Calculations on monoclinic Hf5 La3 N10 Y2 (space group C2/m) with GGA-PBEsol yield a formation energy of -1.8 eV/atom.
Calculations on LiCa4AgAs2Se2 (space group Pmmn) with HSE yield a volume of 24 Å³/atom.
With r2SCAN+rVV10, we obtain for PbFCl-type DyOCl (remark: 4f moments left out) a magnetic moment of 0.0 μB/atom. When it is measured, the saturation moment per atom is 3.067 μB (tetragonal PbFCl-type, single crystal, in a saturating field, along a, 2 K, magnetometry).
With r2SCAN+rVV10, against HSE06's band edges, we obtain for Cr on Sc's site in ScOI (space group P6cc) (remark: relaxed again to an a axis 7% shorter than its try's) a defect's donor level, below the conduction-band bottom of 3.56 eV, a defect's acceptor level, above the valence-band top of 2.36 eV and a defect's deepest level, from the nearer band edge of 1.70 eV.
With r²SCAN, we obtain for the (111) face of cubic Cs2 H6 Na1 Y1 (space group Fm-3m) an ionization potential of 4.1 eV.
Calculations on monoclinic Cr1 Mg2 N4 V1 (space group P2/m) with r²SCAN yield a magnetic moment of 0.0 μB/atom.
Calculations on Sr16PtTe15O64 (space group P2) with HSE yield a theoretical band gap of 2.2 eV.
Calculations on the (001) face of tetragonal Al1 Mn1 Si1 (space group P4/nmm) with r²SCAN yield a work function of 4.8 eV.